Computed values

At the r2SCAN+rVV10 level, Y2C electride in R-3m, #166 shows a site magnetic moment (max.) of 0.02 Bohr magnetons, a saturation magnetization of 0.05 T and a magnitude of the spin polarisation P at the Fermi energy of 6 %. At the r2SCAN meta-GGA level, a neutral O vacancy in Sr2MnFeO6 in Fm-3m (O-rich) shows a formation enthalpy of 0.99 eV. At the PySCF (B3LYP, small basis) level, HF with O=C(O)C(F)(F)C(F)(F)F, 120 °C, 15000 Pa (remark: the pressure is the additive's, beside 1,000 Pa of HF) shows a transition-state energy with the helper on nitride of -0.46 eV, an additive's share of the nitride etching rate of 1, a log₁₀ of the etch rate R_nitride in nm·min⁻¹ of 0.01 and a log₁₀(selectivity for nitride) of 6.75. Experimentally, CdTe (F-43m) has a formation enthalpy of -92 kJ/mol (298 K). At the DFT (PBE) level, zinc-blende CdTe in F-43m, #216 shows a formation energy of -0.46 eV per atom. At the r2SCAN+rVV10 level, the (112) facet of orthorhombic LaNiSnH in Pnma, #62 (no spin) shows a surface energy σ of 1.18 J/m^2. According to r2SCAN meta-GGA, tetragonal TbPdSb2 in P4/nmm, #129 has a formation energy of -0.89 eV per atom. According to VASP (PBE, initial state), HO–Si(NH)–CH2–Si–F dimers at +0.5% strain has a ΔE_B(Si 2p) of the left atom of 0.18 eV and a ΔBE(Si 2p, right atom) of 0.82 eV. According to VASP (PBEsol with hybrid band edges), sodium-doped SnS with a dopant concentration of 10^19.2 cm⁻³, grown at 500 °C and anion share 0.9 has a log10 hole carrier concentration (cm-3) of 19.33, an acceptor ionisation energy of 0.00140 eV, a log10 of the compensating charge density in cm⁻³ of 13.08, a log10 dopant solubility [cm^-3] of 20.20 and a supersaturation (μ − μ_sat) of -0.331 eV. At the r2SCAN meta-GGA level, trigonal Li3LaSb2 in P-3m1, #164 shows a total magnetic moment per atom of 0.00 μB per atom. At the r2SCAN+rVV10 level, tetragonal HfNbSe in P4/nmm, #129 shows a total magnetic moment per atom of 0.00 μB per atom. According to DFT (PBE), the (100) facet of L21 LaAg2In has a surface energy σ of 0.93 J/m^2. At the r2SCAN meta-GGA level, orthorhombic BiCd2O2(PO4) in Cmc2_1, #36 shows an atomic volume of 13.4 A^3/atom. According to r2SCAN+rVV10, tetragonal CsTl3Cl4 in I4mm, #107 has a formation energy of -1.48 eV per atom. According to our DFT code (PBEsol), TiN: the TiN(001) surface with 1 N, 1 Si and 1 Ti added, structure db3aab has a total energy change from the initial state of -0.31 eV. According to r2SCAN+rVV10, hexagonal WN2 in P-6m2, #187 has a calculated E_g of 1.25 eV. According to r2SCAN Berry phase and orbital centroids, the C_B(-1,0) C_B(1,1) C_N(0,0) C_N(1,0) defect in hBN under (−1, −1)% strain has a Stark dipole Δμ of 13.8 D. At the r2SCAN+rVV10 level, the (01-12) facet of rhombohedral CdI2 in R-3m, #166 shows a surface energy σ of 0.24 J/m^2. At the r2SCAN meta-GGA level, orthorhombic Co2Ni3RuP3 in Amm2, #38 shows an atomic volume of 11.2 A^3/atom. At the VASP (PBE-D3) level, SiO2 (ATO, 310 K, 8 bar) (20% Xe in Kr, emptied to 0.02 bar) shows a working capacity Δq of 0.379 mmol/g. According to r2SCAN meta-GGA, monoclinic Nd2MgTiO6 in P2_1/m, #11 (remark: 4f moments left out) has a total magnetic moment per atom of 0.00 μB per atom. According to HSE06 hybrid DFT, monoclinic Pt7AuO16 in C2/m, #12 has a total magnetic moment per atom of 0.04 μB per atom. When LiTiO(PO4) (Pnma) is measured, the volume is 10.67 Å³/atom (diffraction). According to r2SCAN meta-GGA, monoclinic LiTiO(PO4) in P2_1/c, #14 has an atomic volume of 11.0 A^3/atom. At the r2SCAN+rVV10 level, the (103) facet of orthorhombic Ce2MoN3 in Immm, #71 shows a work function Φ of 3.33 eV. According to vdW-DF3-opt2, rhombohedral La2GeI2 in R-3m, #166 has a mass density of 5.47 g/cm^3 and a formation energy ΔE_cp relative to the most competing phases of -8 meV atom⁻¹. According to DFT (PBEsol), hexagonal LaAgPb in P6_3mc, #186 has a mass density of 9.50 g/cm^3 and a density of states at the Fermi level of 0.11 per eV per atom. According to r2SCAN+rVV10, monoclinic TlPb2Cl2F5 in C2/m, #12 has a formation energy of -2.01 eV per atom. In the lab, FeOCl (Pmmn) shows a volume of 16.47 Å³/atom (diffraction) and a formation enthalpy of -414.2 kJ/mol (powder, 298 K, calorimetry). According to a learned potential, on a structure that the potential relaxed and DFT didn't, orthorhombic FeOCl in Pca2_1, #29 has a volume after relaxation with a machine-learning interatomic potential instead of DFT of 20.19 A^3/atom, a ΔE_f with both energy and relaxation from an ML potential instead of DFT of -1.368 eV per atom and a machine-learned force field energy above the hull of competing phases (MLFF-optimised geometry, not optimised by DFT) of 89 meV atom⁻¹. In experiments on LaOI (P4/nmm), the volume is 26.12 Å³/atom (diffraction). According to r2SCAN+rVV10, tetragonal LaOI in P4/nmm, #129 has an atomic volume of 26.3 A^3/atom. According to r2SCAN+rVV10, monoclinic Li2PbZnO4 in Pc, #7 has an atomic volume of 12.1 A^3/atom. At the r2SCAN meta-GGA level, corundum-type Mg4Nb2O9 shows an optical dielectric constant calculated with r2SCAN of 3.80. At the r2SCAN+rVV10 level, monoclinic Be2InF7 in P2_1, #4 shows a m_h* along the heaviest direction of 37.81 mₑ, a VB1–VB2 splitting at the VBM of 0.08 eV, a minimum interband spacing to the next-higher band over near-edge electron states of 1.20 eV, a minimum VB1–VB2 splitting over states near the VBM of 0.00 eV, an absolute CBM offset between spin channels of 0.00 eV and an absolute VBM offset between spin channels of 0.00 eV. When LiAlO2 (P41212) is measured, the formation enthalpy is -1188 kJ/mol (298.15 K, isoperibol solution calorimetry). According to r2SCAN meta-GGA, LiAlO2 in P41212 has a formation energy of -2.97 eV per atom.